Simulation summary

According to hybrid DFT (HSE06), a neutral v_N center (site 2 of 3) in MoHf₅N₆ (P6̄m2) (pure-element reservoirs, 48-atom supercell) (remark: doubtful: it includes the strain energy of another functional's geometry) has a formation energy of 3.5 eV.

At the hybrid DFT (HSE06) level, an InSc₂S(112̄0) slab (R3m) (t_film = 3.5 Å) shows a theoretical band gap of 0.0 eV.

According to DFT (PBEsol), neptunium diarsenide (NpAs₂) (P4/nmm) has a volume of 20 Å³ per atom. In the lab, it shows a volume of 20.95 Å³/atom (diffraction).

According to rMS-RPBEl, Pd₄V₃Ta (I4mm) (remark: doubtful: it includes the strain energy of another functional's geometry) has a formation energy of -0.3 eV per atom.

According to DFT (PBEsol), an AgTiZr(1 1 0) slab (I4mm) (t_film = 8.7 Å) has a surface energy of 1.9 J/m².

According to DFT (PBEsol), a (100)-oriented slab of Ga₂Rh₂Y (approximately 8 Å thick, indexed in the ordered unit cell, with Ge on the outermost Ga sites) has a density of states within about 0.2 eV of the Fermi level of 0.650 states/eV per atom.

According to DFT (r2SCAN), a Sn_Ir center in IrCr₃ (Pm3̄n) (with 25% tin) has a density of states within about 0.4 eV of the Fermi level of 1.111 states/eV per atom.

According to rMS-RPBEl, a Cu₃Ag₂Pt(1 1 0) slab (Pmmm) (t_film = 8.8 Å) has a work function of 4.6 eV.

At the N12 level, a HgMgTe₂(1 1 0) slab (I4̄2d) (t_film = 13.7 Å) shows an electron affinity of 3.8 eV.

At the DFT (PBEsol) level, a neutral Sn vacancy (next to 3 Ge and 1 Si) in SnGe2Si5 (P3m1) (48-atom cell) shows a density of states within about 0.4 eV of the Fermi level of 0.154 states/eV per atom.

According to DFT (r2SCAN), the (11-20) surface of Al4P3As (P3m1) (7.8 Å film) has a theoretical band gap of 2.2 eV.

According to hybrid DFT (HSE06), Li₂SiS₃ (Imm2) has an onset of strong absorption (10 per μm) of 5.154 eV, a reflectance at 589 nm of 14.06 %, a refractive index at 589 nm of 2.200, an extinction coefficient at 589 nm of 0.000, a refractive index at 193 nm of 3.093 and an extinction coefficient at 193 nm of 1.581.

According to rVV10, a neutral v_Al center in AlSCl (P2₁/m) (cell size N_atoms = 48) has a net spin moment of the cell of 1 μB and a largest spin moment on one atom of 0.323 μB.

According to r2SCANh, a Si_As center (site 3 of 5) in Al₃In₃PAs₅ (Pm) (substitution level 1/10) (remark: doubtful) has a theoretical widest gap near the Fermi level of 1.031 eV, a net spin moment of the cell of 0.000 μB and a largest spin moment on one atom of 0.000 μB.

At the hybrid DFT (HSE06) level, Sb substituting for Hg (site 2 of 3) in Hg3Zn3SeTe5 (Pm) (1 in 6) (remark: doubtful: it includes the strain energy of another functional's geometry) shows a substitution energy of 2.3 eV.

At the HISS level, an AlZn₄Au₅(1 1 0) slab (P4/mmm) (t_film = 6.7 Å) shows a work function of 4.8 eV.

According to DFT (r2SCAN), a (110)-oriented slab of Al₅NiCo₂Ir₂ (thickness ≈ 8 Å, indexed as {101} in the underlying tetragonal cell, Ag substituted for the outermost Al) (remark: doubtful) has a work function of 4.4 eV.

At the DFT (PBEsol) level, an AlCuNiZr(1 1 0) slab (F4̄3m) (t_film = 6.5 Å) shows a work function of 4.1 eV.

At the DSH level, a La_Y center in orthorhombic yttrium orthoaluminate (substitution level 1/8) shows a theoretical widest gap near the Fermi level of 8.641 eV and a theoretical gap between filled and empty levels of 8.641 eV.

At the MACE-MPA-0 (machine-learned potential) level, a neutral Hᵢ center in lithium iodate (LiIO₃) (P3) (pure-element reservoirs, 30-atom supercell) shows a formation energy of -0.8 eV.

According to DFT (PBEsol), Cu₆Ni₅ (C2/m) has a density of states within about 0.4 eV of the Fermi level of 1.228 states/eV per atom.

According to MACE-MPA-0 (machine-learned potential), a V₅Ti(1 0 0) slab (Cmmm) (t_film = 4.3 Å) has a surface energy of 2.1 J/m².

At the DFT-LDA level, a Ge_As center in InNaK₂As₂ (C2/c) (substitution level 1/8) shows a net spin moment of the cell of 0.998 μB and a largest spin moment on one atom of 0.488 μB.

At the HISS level, a Ge_Ga center in GaTa₄Te₄Se₄ (F4̄3m) (substitution level 1/4) shows a density of states within about 0.4 eV of the Fermi level of 0.496 states/eV per atom.

According to hybrid DFT (HSE06), a neutral v_Bi center (site 2 of 2) in FeBi₂TiO₆ (R3) (pure-element reservoirs, 30-atom supercell) (remark: doubtful) has a formation energy of 0.6 eV.

According to DFT (r2SCAN), an Al₆CuRu₃(0 1 0) slab (Amm2) (t_film = 6.5 Å) has a density of states within about 0.2 eV of the Fermi level of 0.410 states/eV per atom.

According to DFT (PBEsol), an Al₄Pd₃Mn(1 1 0) slab (P4/mmm) (t_film = 4.2 Å) has a magnetic moment of 0.4 μB per atom.

According to DFT (PBEsol), a neutral v_Zn center (next to 6 Sc and 3 Zn) in Zn₂Sc (P6̄2m) (cell size N_atoms = 27) has a density of states within about 0.4 eV of the Fermi level of 0.628 states/eV per atom.

According to hybrid DFT (HSE06), Ni2H (P-3m1) has a theoretical band gap of 0.0 eV.

At the HSEsol level, a neutral v_Zn center (site 1 of 3) in Zn₄PdPt₃Ba₂ (P4̄m2) (cell size N_atoms = 30) shows a density of states within about 0.4 eV of the Fermi level of 0.236 states/eV per atom.

According to rSCAN, a neutral Asᵢ center in scandium arsenide (ScAs) (P6₃/mmc) (cell size N_atoms = 32) has a density of states within about 0.4 eV of the Fermi level of 0.212 states/eV per atom.

At the PET-MAD-S 1.6 (machine-learned potential) level, Cd2SnSiP4 (Ama2) shows a shear modulus (Hill average) of 30.85 GPa, a Young's modulus (Hill average) of 80.10 GPa, a highest zone-centre vibration of the computed cell of 512.8 cm⁻¹, a Poisson's ratio (Hill average) of 0.298, a longitudinal speed of sound in a polycrystal of 4.942 km/s and a transverse speed of sound in a polycrystal of 2.651 km/s.